DFT results

Crystal & Symmetry & Case & experiment & Method & Remark & Result \\
\hline
hexagonal Sc-Zn-Al compound ScZn$_{2}$Al$_{3}$ & P6/mmm, No. 191 & - & - & DFT (PBEsol) & - & enthalpy of formation -0.12 eV/atom \\
Cu3N & P6322 & - & Cu3N (D0_9, Pm-3m): formation enthalpy = 74.4 kJ/mol (298.15 K) & vdW-DF-C09 & - & enthalpy of formation 0.25 eV/atom \\
tetragonal Zn$_{2}$PBr & I$\bar{4}$2d, No. 122 & - & - & HSE06 hybrid DFT & - & computed direct band gap 2.885 eV \\
monoclinic WVGe$_{2}$Si$_{2}$ & Cm, No. 8 & - & - & HSE06 hybrid DFT & doubtful: it includes the strain energy of another functional's geometry & enthalpy of formation -0.22 eV/atom \\
In6GaAlSb8 & R3m & - & - & HISS+SOC & - & computed bandgap energy 0.19 eV \\
tetragonal Sc-Nb-Zn compound Sc$_{2}$NbZn & P4/mmm, No. 123 & - & - & HSE06 hybrid DFT & without LO-TO splitting & highest Γ-point phonon frequency 226 cm-1 \\
hexagonal Ti$_{2}$Ge (titanium germanide) & P$\bar{6}$2m, No. 189 & - & - & PET-OMat-S (machine-learned potential) & - & enthalpy of formation -0.62 eV/atom \\
tetragonal CsNaLiTaS$_{4}$ & I$\bar{4}$, No. 82 & at 4 GPa & - & r²SCAN+D3(BJ)+SOC & - & volume 24.1 Å³/atom \\
tetragonal K$_{2}$CdO$_{2}$ (potassium cadmium oxide) & I4/mmm, No. 139 & - & K2CdO2 (Pbcn): volume = 19.20 Å³/atom (diffraction) & HSE06 hybrid DFT & - & volume 21.9 Å³/atom \\
rhombohedral ordered Hg$_{0.4}$Zn$_{0.6}$S$_{0.4}$Te$_{0.6}$ & R3m, No. 160 & - & - & PET-OMAD-S (machine-learned potential) & - & wavenumber of the lowest-lying optical phonon at the Brillouin zone centre (negative if imaginary) 17.27 cm-1 \\
orthorhombic Ga$_{2}$BAs$_{3}$ & Imm2, No. 44 & - & - & PET-MAD-S 1.6 (machine-learned potential) & - & wavenumber of the lowest-lying optical phonon at the Brillouin zone centre (negative if imaginary) 91.38 cm-1; isotropic average of the lattice thermal conductivity tensor at 300 K 38.82 W/mK; orientation-averaged phonon thermal conductivity at 300 K for isotopically pure material 39.98 W/mK \\
orthorhombic Ti$_{3}$Ta$_{2}$NbCu$_{3}$Ru$_{3}$ & Cmm2, No. 35 & - & - & DFT (PBEsol) & - & enthalpy of formation -0.25 eV/atom \\
LiAgTe & P-6m2 & - & - & r2SCAN meta-GGA & - & density ρ 5.162 g/cm3; mean nearest-neighbour distance 2.920 Å; unit-cell parameter a 4.642 Å; c-axis lattice parameter 4.178 Å; average Li-site bond length (12 nearest neighbors) 3.398 Å \\
trigonal HfZr$_{2}$GeC$_{4}$ & P3m1, No. 156 & - & - & PET-OMAD-S (machine-learned potential) & - & bulk modulus B$_{0}$ 148 GPa \\
tetragonal ordered Ga$_{2}$GeTe$_{0.5}$Se$_{0.5}$ & I$\bar{4}$, No. 82 & - & - & PET-MAD-S 1.6 (machine-learned potential) & - & bulk modulus B$_{0}$ 57 GPa \\
Fe2Co4AlGaC2 & I4/mmm & - & - & r2SCAN meta-GGA & - & computed bandgap energy 0.00 eV \\
half-Heusler TiPtGe & - & -1.6% biaxial strain in the (001) plane & - & PET-OMat-S (machine-learned potential) & - & volume 17.7 Å³/atom \\
orthorhombic Ir-Al compound IrAl$_{5}$ & Pmmm, No. 47 & +2.4% biaxial strain in the (010) plane & - & HISS & - & volume 15.3 Å³/atom \\
K2Li2SeTe & P4mm & -1.2% uniaxial strain along [110] & - & mBEEF & - & volume 26.8 Å³/atom \\
monoclinic Li$_{4}$H$_{2}$O$_{2}$BrCl & Pm, No. 6 & - & - & EV93 & doubtful & harmonic mean of the directional hole effective masses 0.752 mₑ \\
tetragonal Sr-Rh-Ga compound SrRhGa & P4/nmm, No. 129 & +1.5% biaxial strain in the (001) plane, other dimensions held & - & HSE06 hybrid DFT & - & average DOS within approximately ±0.2 eV of the Fermi level 0.152 states/eV per atom; strain energy per atom 5.168 meV per atom; half-trace of the in-plane stress tensor (compression negative) 2.325 GPa \\
MgCdZn4Se2Te4 & C222 & +2.4% shear strain between [100] and [010] & - & HSE06 hybrid DFT & - & computed bandgap energy 2.04 eV \\
HfZrNiS4 & Cm & - & - & r2SCAN meta-GGA & - & unit-cell parameter a 13.18 Å; lattice parameter b 3.673 Å; c-axis lattice parameter 6.277 Å; density ρ 5.662 g/cm3; mean nearest-neighbour distance 2.355 Å; conventional unit cell angle β 118.2 degrees \\
tetragonal ordered Co$_{2}$Ge$_{0.5}$Si$_{0.5}$ & P4/mmm, No. 123 & on the lattice of Pt4GeSi & - & r2SCAN meta-GGA & - & average DOS within approximately ±0.2 eV of the Fermi level 0.644 states/eV per atom; spin polarization near the Fermi level -3.99 %; highest spin moment of any atom 1.534 μ_B \\
zincblende BN & - & - & thermal conductivity = 7.4 W/(cm K) (zinc blende, 300 K, highest experimentally achieved) & DFT (PBEsol) & - & isotropic average of the lattice thermal conductivity tensor at 300 K 877.3 W/mK; orientation-averaged phonon thermal conductivity at 300 K for isotopically pure material 1848 W/mK \\
monoclinic BaSrZrS$_{4}$ (barium strontium zirconium sulfide) & P2$_{1}$/m, No. 11 & - & - & r2SCAN meta-GGA & - & volume 29.6 Å³/atom \\
NbMo5Pt2 & P-4m2 & - & - & PET-OMat-S (machine-learned potential) & without LO-TO splitting & highest Γ-point phonon frequency 297 cm-1 \\
orthorhombic ordered W$_{0.5}$Mo$_{0.5}$Co & Cmmm, No. 65 & - & - & vdW-DF2 & - & average DOS within approximately ±0.2 eV of the Fermi level 0.769 states/eV per atom; Drude plasma energy ħω_p averaged over directions 5.992 eV; direction-averaged resistivity scaling figure of merit (ρ$_{0λ}$) 7.803 10⁻¹⁶ Ω m² \\
Zr6RuIn2 & P-62m & - & - & OFR2 & doubtful: it includes the strain energy of another functional's geometry & enthalpy of formation -0.34 eV/atom \\
cubic Li-Mg-Ga compound Li$_{2}$MgGa & Fm$\bar{3}$m, No. 225 & - & - & HSE06 hybrid DFT & - & enthalpy of formation -0.21 eV/atom \\
rhombohedral La-Ni-Cu compound LaNiCu$_{2}$ & R3m, No. 160 & - & - & PET-OMat-S (machine-learned potential) & - & isotropic shear modulus μ (Hill approximation) 25.84 GPa; VRH-averaged elastic modulus E 69.90 GPa; c$_{11}$ 137.6 GPa; c$_{12}$ 65.23 GPa; c$_{13}$ 51.08 GPa; c$_{33}$ 108.8 GPa \\
orthorhombic In$_{5}$Ge (indium germanide) & Cmmm, No. 65 & on the lattice of In5Sn & - & DFT-LDA & - & average DOS within approximately ±0.2 eV of the Fermi level 0.495 states/eV per atom \\